| Formula | Symmetry | System | Theory | Result | experiment |
|---|---|---|---|---|---|
| InGaPAs | P3m1 | -0.8% equibiaxial strain in (0001) | GGA-PBEsol | lattice constant a 4.024 Å; lattice constant c 6.769 Å; density 5.082 g/cm³; mean distance to the nearest neighbour 2.463 Å; shortest distance from As to its first shell of neighbours 2.447 Å; longest distance from As to its first shell of neighbours 2.554 Å | - |
| CsCl-type HfPd | - | - | GGA-PBEsol | lattice constant a 3.280 Å; density 13.40 g/cm³; mean distance to the nearest neighbour 2.841 Å | - |
| ThFe2 | Fd-3m | ferromagnetic configuration | GGA-PBEsol | lattice constant a 7.245 Å; density 12.01 g/cm³; mean distance to the nearest neighbour 2.709 Å | - |
| FeAsS | P21/c | -1% biaxial strain in the (100) plane | GGA-PBEsol | lattice constant a 5.682 Å; lattice constant b 5.549 Å; lattice constant c 5.639 Å; density 6.557 g/cm³; mean distance to the nearest neighbour 2.220 Å; shortest distance from As to its first shell of neighbours 2.333 Å | FeAsS (P21/c): a = 5.761, b = 5.684, c = 5.767 Å (single crystal, 298 K, single-crystal X-ray diffraction, on the paper's own axes); unstrained FeAsS (arsenopyrite, P21/c): density 6.05 g/cm³ (specific gravity of mineral) |
| In6Te2Se3S | Cm | -1.5% equibiaxial strain in (010) | PBE+D3(BJ) | lattice constant a 16.91 Å; lattice constant b 4.143 Å; lattice constant c 12.41 Å; density 5.544 g/cm³; mean distance to the nearest neighbour 2.657 Å; shortest distance from S to its first shell of neighbours 2.535 Å | - |
| PdNi3Ge2Si2 | Pm | +2.4% equibiaxial strain in (100) | GGA-PBEsol | lattice constant a 5.217 Å; lattice constant b 3.491 Å; lattice constant c 5.953 Å; density 7.412 g/cm³; mean distance to the nearest neighbour 2.338 Å; shortest distance from Si to its first shell of neighbours 2.301 Å | - |
| Fe2HfSi2 | Pbcm | -4.5% equibiaxial strain in (100) | GGA-PBE | lattice constant a 7.674 Å; lattice constant b 6.715 Å; lattice constant c 4.791 Å; density 9.319 g/cm³; mean distance to the nearest neighbour 2.353 Å; shortest distance from Hf to its first shell of neighbours 2.635 Å | Fe2HfSi2 (orthorhombic Fe2HfSi2 type, Pbcm): a = 7.445, b = 7.054, c = 5.057 Å (powder X-ray diffraction, on the paper's own axes) |
| CuAlNBr | I212121 | -0.8% equibiaxial strain in (001) | GGA-PBEsol | lattice constant a 4.798 Å; lattice constant b 4.854 Å; lattice constant c 11.04 Å; density 4.763 g/cm³; mean distance to the nearest neighbour 2.011 Å; shortest distance from N to its first shell of neighbours 1.825 Å | - |
| Ag6GeCrS8 | Pm | +2% equibiaxial strain in (010) | GGA-PBEsol | lattice constant a 6.684 Å; lattice constant b 7.453 Å; lattice constant c 6.855 Å; density 5.000 g/cm³; mean distance to the nearest neighbour 2.284 Å; shortest distance from S to its first shell of neighbours 2.086 Å | - |
| FeB-type manganese monoboride | Pnma | spin-unpolarized | GGA-PBE | lattice constant a 5.529 Å; lattice constant b 2.841 Å; lattice constant c 4.083 Å; density 6.809 g/cm³; mean distance to the nearest neighbour 1.935 Å | MnB (Pnma): a = 5.58, b = 2.98, c = 4.15 Å (room-temperature XRD, on the paper's own axes), density 6.37 g/cm³ (X-ray density) |
| NaLiTa2O4 | P-3m1 | -0.8% equibiaxial strain in (0001) | GGA-PBE | lattice constant a 2.918 Å; lattice constant c 11.20 Å; density 9.170 g/cm³; mean distance to the nearest neighbour 2.165 Å; shortest distance from Ta to its first shell of neighbours 2.151 Å; longest distance from Ta to its first shell of neighbours 2.155 Å | - |
| SnZnSSe | - | 2D form, uniaxially strained in-plane by -2%, normal to a shortest lattice vector | GGA-PBEsol | lattice constant a 3.947 Å; lattice constant b 4.500 Å; mean distance to the nearest neighbour 2.404 Å; height between the outermost atoms 2.624 Å; shortest distance from S to its first shell of neighbours 2.281 Å; longest distance from S to its first shell of neighbours 2.281 Å | - |
| Mn2Fe2PdNi11 | Amm2 | +2% biaxial strain in the (100) plane | GGA-PBEsol | lattice constant a 3.442 Å; lattice constant b 14.45 Å; lattice constant c 7.214 Å; density 9.015 g/cm³; mean distance to the nearest neighbour 2.456 Å; shortest distance from Fe to its first shell of neighbours 2.445 Å | - |
| Pb4Cd4S7Se | Cm | uniaxial strain ε = -1.2% along [001] | GGA-PBEsol | lattice constant a 16.83 Å; lattice constant b 8.777 Å; lattice constant c 6.088 Å; density 5.841 g/cm³; mean distance to the nearest neighbour 2.620 Å; shortest distance from Pb to its first shell of neighbours 2.809 Å | - |
| TiCo2Al | P4/mmm | +2% biaxial strain in the (110) plane | GGA-PBE | lattice constant a 4.123 Å; lattice constant c 2.988 Å; density 6.303 g/cm³; mean distance to the nearest neighbour 2.546 Å; shortest distance from Co to its first shell of neighbours 2.546 Å; longest distance from Co to its first shell of neighbours 2.546 Å | - |
| tetragonal barium metatitanate | P4mm | - | GGA-PBEsol | lattice constant a 3.959 Å; lattice constant c 4.037 Å; density 6.119 g/cm³; mean distance to the nearest neighbour 2.089 Å; shortest distance from O to its first shell of neighbours 1.850 Å; longest distance from O to its first shell of neighbours 1.984 Å | a = 3.992, c = 4.032 Å (tetragonal perovskite), density 5.9 g/cm³ |